Calculated properties

PBEsol gives LaScAl2O6 in Imm2 a volume of 10.2 Å³ per atom. PBE+D3 predicts that InGa2AlAs4 in Pm has a volume of 24.6 Å³ per atom. PBE predicts that dititanium carbide (Ti2C) in Fd-3m (biaxially strained by -1.5% in the (001) plane) has a volume of 13.2 Å³ per atom. MACE-MPA-0 (machine-learned potential) gives NbOsO4 in Cmmm (+2% axial strain in the [100] direction) (remark: doubtful: it relaxed to a cell whose proportions differ from the given one's by over 8%) a volume of 11.7 Å³ per atom. rev-vdW-DF2 predicts that ordered InTe0.5Se0.5 in P-6m2 (biaxially strained by +3% in the (0001) plane) has a volume of 34.4 Å³ per atom. PET-OMAD-S (machine-learned potential) predicts that Sc3In2BN6 in P3m1 has a volume of 10.7 Å³ per atom. PBE predicts that CrFeO3 in R32 (biaxially strained by +1.5% in the (11-20) plane) has a volume of 10.1 Å³ per atom. PBEsol predicts that Pt2GaAl2 in P3m1 has a volume of 15.9 Å³ per atom. PBEsol gives ordered Ta0.5Nb0.5Al3 in C2/m (+2.4% axial strain in the [001] direction) a volume of 15.9 Å³ per atom. PET-OMat-S (machine-learned potential) predicts that delta′-Ti2N in I41/amd (+0.75% biaxial strain in the (001) plane) has a volume of 12.9 Å³ per atom. In the lab, unstrained Ti2N (I41/amd) shows a volume of 12.58 Å³/atom (diffraction). SevenNet-0 (machine-learned potential) gives Nb2Se5 in I4/mmm a volume of 40.9 Å³ per atom. PBE predicts that Ru2CoNiSi8 in P2/m has a volume of 14.1 Å³ per atom. PET-MAD-S 1.6 (machine-learned potential) predicts that ordered Hf0.25Zr0.75O2 in Amm2 (at 5 GPa) has a volume of 11.0 Å³ per atom. PET-OMat-S (machine-learned potential) predicts that Nb2RuCu in P4/mmm has a volume of 15.7 Å³ per atom. LDA predicts that potassium telluride (K2Te) in Fm-3m has a volume of 41.4 Å³ per atom. In experiments on it, the volume is 46.50 Å³/atom (diffraction). CHGNet 0.3.0 (machine-learned potential) gives chromium(III) telluride (Cr2Te3) in P-31c (biaxially strained by +2% in the (0001) plane) a volume of 26.1 Å³ per atom. Experiment gives unstrained Cr2Te3 (P-31c) a volume of 24.27 Å³/atom (diffraction). r2SCAN+rVV10 gives IrNi3Si4 in Pm a volume of 12.5 Å³ per atom. PBE gives Ni2Ti2N3F3 in R3 a volume of 11.5 Å³ per atom. PBE predicts that Dy2Co5Al12 in R-3m has a volume of 15.4 Å³ per atom. MACE-MPA-0 (machine-learned potential) predicts that YScNb2O8 in P2 (biaxially strained by -0.75% in the (001) plane) has a volume of 12.5 Å³ per atom. PBEsol gives indium bismuthide (InBi) in Fm-3m a volume of 29.9 Å³ per atom. Experimentally, InBi (P4/nmm) has a volume of 29.88 Å³/atom (diffraction). WC predicts that Ba2PbSnO6 in Fm-3m has a volume of 15.3 Å³ per atom. PET-MAD-S 1.6+D3(BJ) (machine-learned potential) predicts that Ba3Cd2As4 in C2/m (-1.2% axial strain in the [010] direction) has a volume of 29.1 Å³ per atom. In experiments on unstrained Ba3Cd2As4 (C2/m), the volume is 29.56 Å³/atom (296 K, diffraction). PBE gives Tl2As2TiS6 in P-3 a volume of 25.5 Å³ per atom. PBE predicts that K2LiFeF6 in P-3m1 has a volume of 15.0 Å³ per atom. PET-OMAD-S (machine-learned potential) gives Ba2NbTiO6 in P4/mmm (biaxially strained by -2% in the (110) plane) a volume of 12.8 Å³ per atom. RPBE gives GeSi3O8 in P3 a volume of 16.5 Å³ per atom. rev-vdW-DF2 predicts that body-centered cubic molybdenum has a volume of 15.8 Å³ per atom. Measurements on it find a volume of 15.58 Å³/atom (diffraction). PBEsol gives HfSnO4 in P-4m2 (at 15 GPa) a volume of 10.5 Å³ per atom. r²SCAN gives Na2TaNbO6 in R3 (biaxially strained by +1.5% in the (0001) plane) a volume of 13.1 Å³ per atom. GFN1-xTB (tight binding) gives NbMoS3 in P2_1/m a volume of 17.2 Å³ per atom. r²SCAN gives SnSi3C2Ge2 in Cmm2 (at 5 GPa) a volume of 15.6 Å³ per atom.